SrNbNO2(100) (space group I4cm, No. 108), 8.3 Å thin film / HSE06 / calculated band gap: 3.20 eV; vs observed: bulk SrNbNO2 (alloy, I4/mcm): band gap 1.9 eV (optical absorption edge)
Cu2In2S3Te (space group C2, No. 5) / PBEsol / bulk modulus: 68 GPa
CaMg5AlIn (space group C2/c) / PET-MAD-S 1.6 (machine-learned potential) / energy of formation: -0.13 eV/atom
Hf4InBi (space group Cmmm, No. 65) / r²SCAN / volume: 22.2 Å³/atom
AlBiSe, Te substituting for Bi in a sheet, 1 in 12 / r²SCAN / work function: 3.52 eV
Al3B3N3Sb2P (space group P31m) / vdW-DF3-opt2 / energy of formation: -0.45 eV/atom
CsVCl6(010) (space group C2/m, No. 12), 13.8 Å thin film / PBEsol / calculated band gap: 0.85 eV
Ge10Si5C (space group Pm, No. 6), Ge-site Al (Al_Ge) (site 3 of 10), 1 out of 20 / PBEsol / substitution energy: 0.01 eV
Sc2BiS(11-20) (space group R-3m, No. 166), 3.8 Å thin film / r²SCAN+SOC / work function: 3.61 eV
RuZn3(100) (space group I4/mmm, No. 139), 5.6 Å thin film / HSE06 / work function: 4.39 eV
Ga8As7Sb (space group P3m1, No. 156), neutral interstitial As (As_i), 48-atom simulation cell, with respect to the elemental phases / r²SCAN / defect formation energy: 3.00 eV
bcc iron, substitutional Ag (Ag_Fe), 1 out of 32 / PBEsol / density of states within about 0.4 eV of the Fermi level: 0.989 states/eV per atom / spin polarisation near the Fermi level: 23.36 % / largest spin moment on one atom: 2.171 μB